A (11-20) slab of SrAgP (#194) (4.4 Å thin film) was studied in GGA-PBEsol, where its CBM depth below vacuum equals 2.95 eV.
Within r²SCAN, neutral interstitial Cu in TiSiO4 (#186) (calculated in a cell of 36 atoms) is found to have a greatest distance moved by any host atom of 0.108 Å.
Within vdW-DF3-opt2, neutral interstitial Cu in In5GaP2Sb4 (#8) (relative to the pure elements, supercell of 24 atoms) (remark: doubtful: it includes the strain energy of another functional's geometry) is found to have an E_form of 1.28 eV.
Pt (#225) was studied in MACE-MPA-0 (machine-learned potential), where its Hill-averaged shear modulus G_H equals 49.09 GPa, its Hill Young's modulus E_H equals 138.2 GPa, its elastic stiffness constant C11 equals 292.8 GPa, its elastic stiffness constant C12 equals 228.8 GPa, its elastic stiffness constant C44 equals 65.46 GPa and its ν_VRH equals 0.408. Experiment gives Pt (Fm-3m) a shear modulus of 60.9 GPa (annealed), a Young's modulus of 173 GPa (293 K, 99.9% Pt), a C11 of 347 GPa (cubic, single crystal, 298 K), a C12 of 254 GPa (extrapolated to 0 K), a C44 of 76.5 GPa (fcc) and a Poisson's ratio of 0.38 (fcc, commercial purity).